According to PET-OMAD-S (machine-learned potential), In3PAsSb in Imm2 has a volume per atom of 29.2 Å³/atom.
According to optB88-vdW, beta′-ZnAg in Pm$\bar{3}$m, no. 221 has a volume per atom of 15.9 Å³/atom. Experimentally, it has a volume of 15.72 Å³/atom (diffraction).
According to RPBE, zinc-blende SiGe in F-43m has a volume per atom of 22.6 Å³/atom.
According to GGA-PBE, MgHgSeTe in Pmm2 has a volume per atom of 32.1 Å³/atom.
At the Stillinger-Weber (force field) level, Zn$_{2}$SSe in P$\bar{4}$m2, no. 115 shows a volume per atom of 21.5 Å³/atom.
At the SevenNet-l3i5 (machine-learned potential) level, LuInGa2O6 in Cm shows a volume per atom of 12.5 Å³/atom.
At the vdW-DF-cx level, In2PAs in R3m shows a volume per atom of 27.5 Å³/atom.
According to GGA-PBEsol, L10 FeNi in P4/mmm has a volume per atom of 10.8 Å³/atom. Experiment gives FeNi (P4/mmm) a volume of 11.49 Å³/atom (diffraction).
At the GGA-PBEsol level, iron(II) fluoride in P4$_{2}$/mnm, no. 136 shows a volume per atom of 11.8 Å³/atom. Experiment gives it a volume of 12.17 Å³/atom (diffraction).
At the GGA-PBE level, WNb$_{2}$CN$_{2}$ in P3m1, no. 156 shows a volume per atom of 10.8 Å³/atom.
According to GGA-PBEsol, ε-iron monosilicide (biaxially strained by +0.8% in the (001) plane) has a volume per atom of 10.8 Å³/atom.
According to SevenNet-0 (machine-learned potential), Ge$_{3}$Si in R3m, no. 160 (biaxially strained by +2.4% in the (11$\bar{2}$0) plane) has a volume per atom of 23.2 Å³/atom.
At the PET-OMAD-S (machine-learned potential) level, MgPbSSe in R3m (-0.8% biaxial strain in the (11-20) plane) shows a volume per atom of 22.6 Å³/atom.
At the MACE-MPA-0 (machine-learned potential) level, 4H-silicon carbide ([11$\bar{2}$0] axis strained uniaxially by -1%) shows a volume per atom of 10.5 Å³/atom. Experimentally, unstrained SiC (R3m) has a volume of 10.36 Å³/atom (diffraction).
According to PBE+D3(BJ), Pt$_{3}$HfSSe$_{7}$ in Pm, no. 6 has a volume per atom of 21.2 Å³/atom.
According to GGA-PBE, double perovskite cesium silver indium bromide has a volume per atom of 35.2 Å³/atom.
At the PET-MAD-S 1.6 (machine-learned potential) level, Zr$_{2}$SrBaO$_{6}$ in P4/mmm, no. 123 shows a volume per atom of 14.5 Å³/atom.
At the r2SCAN+D3(BJ) level, Al8Te4Se3S in P3m1 shows a volume per atom of 27.5 Å³/atom.
According to PET-OMat-S (machine-learned potential), Ti$_{2}$CoP$_{2}$Cl$_{2}$ in Cm, no. 8 has a volume per atom of 18.7 Å³/atom.
At the r2SCAN meta-GGA level, cerium vanadate in I4$_{1}$/amd, no. 141 (biaxially strained by +1.6% in the (100) plane) shows a volume per atom of 14.8 Å³/atom. In experiments on unstrained CeVO4 (I41/amd), the volume is 14.83 Å³/atom (diffraction).
According to GGA-PBE, TaScSn$_{2}$O$_{6}$ in P4/mmm, no. 123 has a volume per atom of 13.6 Å³/atom.
According to bond-order (force field), Cd$_{4}$Te$_{3}$Se in P$\bar{4}$3m, no. 215 (biaxially strained by +1% in the (111) plane) has a volume per atom of 32.7 Å³/atom.
At the MACE-MPA-0 (machine-learned potential) level, Sn$_{2}$Cu$_{3}$Ni$_{3}$ in Amm2, no. 38 (biaxially strained by -2.4% in the (100) plane) shows a volume per atom of 13.3 Å³/atom.
According to GGA-PBEsol, LiNbO3-type magnesium titanate in R3c, no. 161 has a volume per atom of 10.2 Å³/atom. As measured, MgTiO3 (R-3) has a volume of 10.26 Å³/atom (diffraction).